O6Sn2Zr (No. 58) / r2SCAN meta-GGA / average volume per atom 12.4 Å³/atom
Hf2Te2W (No. 139) / r2SCAN+rVV10 / total magnetic moment per atom 0.00 μ_B/atom
α-germanium monosulfide / r2SCAN+D4 / average volume per atom 21.3 Å³/atom [expt.: volume = 20.48 Å³/atom (diffraction)]
CuO8V3 (No. 2) / r2SCAN meta-GGA / rigidity modulus 38 GPa / Young modulus 94 GPa
Zr(SeO3)2 (zirconium selenite) (No. 205), (100) surface plane / r2SCAN+rVV10 / IP 7.28 eV
Be3In2Te4 (I-4m2) / r2SCAN meta-GGA / formation energy -0.35 eV per atom
AlO6SbTi (No. 102), (100) surface plane / r2SCAN meta-GGA / γ_surf 1.28 J/m2
CoCr4O8Zn (No. 216), temperature: 300 / Boltzmann equation in r2SCAN+U (remark: without scattering by spins) / average lattice thermal conductivity at 300 K (r2SCAN+U) 46.9 W/(m·K) / κ_lat along the lowest-conductivity axis (T = 300 K, BTE, r²SCAN+U) 46.88 W/(m·K) / r2SCAN+U Boltzmann-transport phonon thermal conductivity anisotropy factor (highest/lowest direction) at T = 300 K 1.00
ordered Ga0.5Al0.5P (No. 8) / r2SCAN meta-GGA / formation energy -0.47 eV per atom
LiNi2P2 (I4/mmm) / GGA-PBEsol / incompressibility 135 GPa
AuGe3La2 (No. 44) / r2SCAN meta-GGA / formation energy -0.88 eV per atom
CaCrO7P2 (No. 14) / r2SCAN+U / calculated Eg 2.28 eV
MoO3 (molybdic oxide) (No. 197) / r2SCAN+U / total magnetic moment per atom 0.00 μ_B/atom
2H-AlAuO2, carriers: holes / full matrix elements in PBEsol, on HSE06's bands / hole mobility μh (full matrix elements) 71 cm²/Vs
SSe2 (No. 13), temperature: 900, bands: hse06, carriers: electrons, doping: 19 / perturbation theory (r2SCAN) / ε_inf specified in the AMSET settings 6.4
BBrCu2Se3Zn (No. 31) / HSE06 hybrid DFT / formation energy -0.41 eV per atom
Ag2H2Pt (No. 63) / r2SCAN+rVV10 / incompressibility 78 GPa
Bi2SeS2 (Pnma) / strained cells' levels (r2SCAN, without spin-orbit coupling) / DP constant for holes 1.7 eV
GeIn3MgP5 (No. 20) / HSE06 hybrid DFT / formation energy -0.35 eV per atom
As3CuK3LiSi (No. 174) / an independent-particle absorption spectrum (r2SCAN, shifted to HSE06's gap) / calculated offset of the absorption edge above Eg 0.90 eV / birefringence at a wavelength of 589 nm 1.360 / refractive index n (λ = 589 nm) 3.20
Na3SbSeS3 (R3c) / DD-r2SCANH with spin-orbit coupling / lowest direct band-to-band transition energy minus band gap in DD-r2SCANH 0.00 eV
CuO4Rb2V (No. 31) / HSE06 hybrid DFT / formation energy -1.92 eV per atom
AgAsGaP3Si2 (No. 1), temperature: 300, grain: 50 / HSE06 hybrid DFT / BTE-calculated κ_latt in the direction of easiest heat flow at 300 K (DFT-HSE06) 14.53 W/(m·K) / directionally averaged lattice thermal conductivity κL of the isotopically pure crystal at 300 K from the HSE06 phonon BTE 13.76 W/(m·K) / fractional four-phonon scattering rate Γ4/Γ_tot of heat-carrying phonons at 300 K from the HSE06 Boltzmann transport equation (BTE) 7.4 % / phonon MFP at 50% of cumulative κL at 300 K from the HSE06 Boltzmann transport equation 317.7 nm / κL along a at 300 K (HSE06, BTE) 14.48 W/(m·K) / lattice thermal conductivity κb at 300 K from HSE06 BTE calculations 14.39 W/(m·K)
Mg3N2 (R-3c), temperature: 300 / Boltzmann equation in r2SCAN / orientationally averaged κ_lat at 300 K from r2SCAN 16.3 W/(m·K) / r2SCAN BTE phonon thermal conductivity κph in the direction of poorest heat conduction at 300 K 15.76 W/(m·K) / anisotropy factor κ_lat(max)/κ_lat(min) at T = 300 K from the BTE with the r2SCAN meta-GGA 1.10 / average frequency-normalised phonon linewidth at 300 K (Boltzmann transport, r2SCAN) 1.02 % / off-diagonal fraction κOD/κL at 300 K (BTE, r2SCAN) 2.49 %
TbVO4 (I41/amd) / r2SCAN meta-GGA (remark: 4f moments left out) / total magnetic moment per atom 0.00 μ_B/atom
Ca3OSb (No. 221), (210) surface plane / r2SCAN meta-GGA / vacuum work function 3.00 eV
C4MoTa3 (No. 221) / r2SCAN meta-GGA / ρ_calc 13.04 g/cc / E_hull (compound itself excluded from the hull) 85 meV per atom / cohesive energy 7.96 eV per atom / total DOS at the Fermi energy 0.40 per eV per atom
CaNbO4Ta (No. 26) / HSE06 hybrid DFT / calculated Eg (direct) 2.47 eV
nowackiite (As4Cu6S12Zn3) / r2SCAN+rVV10 / rigidity modulus 32 GPa / Young modulus 83 GPa
2H-copper scandium oxide (No. 194), temperature: 300 / r2SCAN meta-GGA / c-axis κ_lat at 300 K from first-principles Boltzmann transport (r²SCAN) 33.40 W/(m·K) / phonon thermal conductivity divided by linear expansion coefficient at 300 K from r2SCAN 6.40 MW/m
Co2SnTeTi2 (No. 122), (110) surface plane, spin polarization neglected / r2SCAN+rVV10 / γ_surf 2.09 J/m2
InLiO6Ti2 (No. 26) / MPB, on r2SCAN with the gap of HSE06 / lower wavelength bound of a waveguide's anomalous-dispersion regime 631 nm